Computed values

* zavaritskite (BiOF) in P4/nmm: LDA formation enthalpy -1.87 eV/atom
* RuHfBa₂O₆ in P4/mmm, #123, (001) biaxial strain, ε = +1.6%: HSE03 (remark: not the ground state) theoretical bandgap energy 0.00 eV
* MgCd2ZnTe4 in Cm: PBE lattice parameter along the a axis 15.20 Å, lattice parameter b 4.582 Å, length of lattice vector c 7.962 Å, crystal density 5.015 g/cc, mean nearest-neighbour distance 2.764 Å, angle β between the conventional lattice vectors a and c 99.93 °
* ScP in P6₃mc, #186, cell parameters taken from InP: HSE06 theoretical bandgap energy 2.59 eV; vs experimental value: unstrained ScP (Fm-3m): band gap 1.1 eV (p to d gap)
* VSSe, sheet: PW91 largest local magnetic moment (spin contribution) 0.892 μ_B
* Sn₂Nb in Fddd, #70: PBEsol volume 21.9 Å³ per atom; vs experimental value: volume 22.12 Å³/atom (diffraction)
* Zn₂Pb₄Se₄TeS in Amm2, #38: MACE-MPA-0 (machine-learned potential) wavenumber of the lowest-lying optical phonon at the Brillouin zone centre (negative if imaginary) -119.1 cm-1
* MoTiSe₂S₂ in P6̄m2, #187, (0001) biaxial strain, ε = -2%: PBE+D3(BJ) theoretical bandgap energy 0.00 eV
* CoMnNb₂Sb₂ in R3m, #160, uniaxial strain ε = +3% along [112̄0]: PBE lattice parameter along the a axis 4.248 Å, length of lattice vector c 20.39 Å, crystal density 8.338 g/cc, mean nearest-neighbour distance 2.533 Å, shortest Nb nearest-neighbour distance 2.457 Å, longest Nb bond length in the first coordination shell 3.026 Å
* In2GaAlN4 in Fmm2: PBEsol (remark: doubtful: it relaxed to a cell whose proportions differ from the given one's by over 8%) energy relative to the I4̄ ordering 32.38 meV/atom
* β-Ge3N4 in P63/m: r2SCAN+D3(BJ) (remark: doubtful: it includes the strain energy of another functional's geometry) formation enthalpy -0.21 eV/atom; vs experimental value: Ge3N4 (phase not stated): formation enthalpy -15.1 kcal/mol (298 K)
* wurtzite BeO in P63mc, +0.8% uniaxial strain along [0001]: PBEsol mean lateral strain ε_lat -0.123 %
* PdFeV₆ in Pm3̄, #200: PBEsol volume 12.7 Å³ per atom
* FeKSSe in Cc, #9, (001) biaxial strain, ε = +1.2%: PBE (remark: not the ground state) lattice parameter along the a axis 7.259 Å, lattice parameter b 11.69 Å, length of lattice vector c 5.468 Å, crystal density 3.197 g/cc, mean nearest-neighbour distance 2.507 Å, shortest Se nearest-neighbour distance 2.329 Å
* Sn₃ZrS₈ in R3̄m, #166: PET-OMat-S+D3(BJ) (machine-learned potential) formation enthalpy -0.77 eV/atom
* PdFePt3Ni3 in P-4m2: PBEsol net spin moment 0.80 μB/atom
* GaSBr, 2D form, cell parameters taken from CrSBr: PBE ionization potential 5.62 eV
* ZnCdTe₂ in R3m, #160: PBEsol Hill shear modulus 18.32 GPa, Young's modulus E in the Hill approximation 48.47 GPa, relative total energy (P3m1 phase taken as zero) -4.63 meV/atom, νH 0.323, polycrystalline longitudinal sound velocity 3.461 km/s
* glaserite-type NaK₃Se₂O₈, uniaxial strain ε = -3% along [11̄00]: MACE-MPA-0 (machine-learned potential) volume 16.7 Å³ per atom; vs experimental value: unstrained NaK3Se2O8 (P-3m1): volume 16.29 Å³/atom (diffraction)
* Pb3ZrSn2O9 in Pmm2: PBEsol volume 13.9 Å³ per atom
* K2GeAs2 in Ibam: PBE electron effective mass m* 1.11 m_0
* Ga₂CuInO₄ in P6̄m2, #187: MACE-MPA-0 (machine-learned potential) bulk modulus 126 GPa
* Sr2Mn2O5 in Pbam, -1.5% biaxial strain in the (010) plane: MACE-MPA-0 (machine-learned potential) (remark: not the ground state) volume 13.1 Å³ per atom; vs experimental value: unstrained Sr2Mn2O5 (Pbam): volume 12.58 Å³/atom (diffraction)
* AlB₂P₃ in P3m1, #156, uniaxial strain ε = +0.5% along [0001]: GLLB-SC electron effective mass m* 0.39 m_0
* Co₆NbTi in P4/mmm, #123, +2% [001] uniaxial strain, lateral dimensions fixed: SevenNet-0 (machine-learned potential) strain energy per atom 3.096 meV/atom, uniaxial normal stress (compression negative) 4.125 GPa
* GaZn₂K in F4̄3m, #216: PET-MAD-S 1.6 (machine-learned potential) volume 21.5 Å³ per atom
* Hf₄Bi₂NaKO₁₂ in Pmm2, #25, (100) biaxial strain, ε = +1%: HSE06@PBE theoretical minimum direct band gap 5.084 eV
* ZnCoTe₂ in P3̄m1, #164: AM05 mean density of states in a window of roughly ±0.2 eV centred on EF 0.686 states/eV per atom, mean Fermi velocity ⟨vF⟩ 4.487 10⁵ m/s
* NbMoSe3S in P3m1, -3% biaxial strain in the (0001) plane: r2SCAN+rVV10 electronic DOS g(EF) 0.473 states/eV per atom
* Fe3Co2Ni in P-3m1: optB86b-vdW net spin moment 2.00 μB/atom
* Mg3O2Se in P-3m1: LAK volume 12.8 Å³ per atom
* MnFe2Co in Cmmm, +4.5% biaxial strain in the (100) plane, other dimensions held: PET-OMat-S (machine-learned potential) strain energy per atom 51.20 meV/atom, average in-plane normal stress (+ tensile, − compressive) 14.99 GPa